compound, space group, theory, result, expt.
O4PbSr2, No. 55, r2SCAN meta-GGA, ρ_calc 6.75 g/cc; decomposition energy (negative if stable) -41 meV atom⁻¹; E_coh 4.81 eV atom⁻¹, -
Fe3GaSe6, P63, r2SCAN meta-GGA, magnetic moment per atom 0.00 Bohr magnetons per atom, -
GdS2, No. 129, DFT (PBE), magnetic moment per atom 0.00 Bohr magnetons per atom, -
BBaFeO4, No. 62, "a learned potential, on a structure that the potential relaxed and DFT didn't", "V_MLIP (MLIP-relaxed geometry, not DFT-relaxed) 11.88 Å³/atom; ΔEf with both energy and relaxation from an ML potential instead of DFT -2.488 eV atom⁻¹; machine-learned force field energy above the hull of competing phases (MLFF-optimised geometry, not optimised by DFT) 146 meV atom⁻¹", -
AgAuZn2, No. 225, DFT (PBE), E_form -0.16 eV atom⁻¹, -
hexagonal CaH2, -, r2SCAN+rVV10, ρ_calc 2.12 g/cc; decomposition energy (negative if stable) 57 meV atom⁻¹; E_coh 2.93 eV atom⁻¹, "CaH2 (Pnma): cohesive energy 2.75 eV per atom; CaH2 (distorted PbCl2 type, Pnma): density 1.9 g/cm³"
Sr2MnO4, I4/mmm, r2SCAN+U, average volume per atom 12.8 Å³/atom, volume 12.80 Å³/atom (diffraction)
Na2ZnS2, Ibam, r2SCAN+rVV10, shear elastic modulus 16 GPa; Young modulus 43 GPa, -
CePdF6, Fm-3m, r2SCAN meta-GGA, average volume per atom 20.0 Å³/atom, -
NiP2W, No. 194, DFT (PBE), magnetic moment per atom 0.00 Bohr magnetons per atom, -
MoRe2B, Cmcm, r2SCAN meta-GGA, K0 361 GPa, -
Ga4MgMn6Sn2, No. 191, r2SCAN meta-GGA, maximum local magnetic moment 3.47 μ_B; magnetization 0.00 T; spin polarization ratio at the Fermi energy (absolute value) 0.0 %; min(E_non-FM) − EFM -83 meV per magnetic atom, -